Computed values

Q: What does r2SCAN give for CaIrNiSi2 [I-4m2] (remark: without LO-TO splitting)?
A: The highest zone-center phonon is 394 cm-1.

Q: What does PET-OMat-S+D3(BJ) (machine-learned potential) give for HfZrSnSe₆ [P312, No. 149] (-1.5% biaxial strain in the (0001) plane, other dimensions held)?
A: The energy relative to the unstrained cell is 4.698 meV/atom and the mean in-plane stress, positive in tension is -2.077 GPa.

Q: What does r2SCAN give for Ag₃NbS₂Se₂ [Cmm2, No. 35]?
A: The static dielectric constant is 5.

Task: estimate the PBEsol result for Ta₃Pd₂Zn [P4mm, No. 99].
Answer: lowest optical phonon at the zone centre (negative if imaginary) 63.87 cm⁻¹, resistivity from phonons at 300 K (in the basal plane) 33.78 μΩ cm, resistivity from phonons at 300 K (along c) 95.52 μΩ cm, electron-phonon coupling constant λ 0.871 and electrons' mean free path at 300 K 3.596 nm

Task: estimate the LDA result for PtSnO [P3m1] (remark: without LO-TO splitting).
Answer: highest zone-center phonon 367 cm-1

Task: estimate the r2SCAN result for CrSi2 [P6422].
Answer: lowest optical phonon at the zone centre (negative if imaginary) 209.4 cm⁻¹

Task: estimate the DD-RSH-CAM result for Cs₂RbKF₄ [P2/m, No. 10].
Answer: calculated band gap 11.3 eV

Task: estimate the PBEsol result for Sr₂Lu₂Cu₂Se₃S₃ [Cm, No. 8] (+1.5% uniaxial strain along [010]) (remark: doubtful).
Answer: static dielectric constant 16

As measured, MoO3 (Pnma) has a volume of 12.69 Å³/atom (diffraction).
Q: What does PET-MAD-S 1.6 (machine-learned potential) give for molybdenum trioxide [P6₃, No. 173]?
A: The volume is 12 Å³/atom.

Q: What does PBEsol+D3 give for BaSnS₂ [Pm, No. 6]?
A: The electron effective mass is 0.28 m_e.

Q: What does r2SCAN give for LaBiTiAlO6 [R3]?
A: The formation energy is -2.9 eV/atom.

Measurements on SrFeO3 (Pm-3m) find a saturation moment per atom of 0.7 μB (in a saturating field, 4 K, pulsed-field magnetization along [111]).
Q: What does SOGGA give for cubic perovskite SrFeO3 [Pm-3m]?
A: The magnetic moment is 0.7 μB/atom.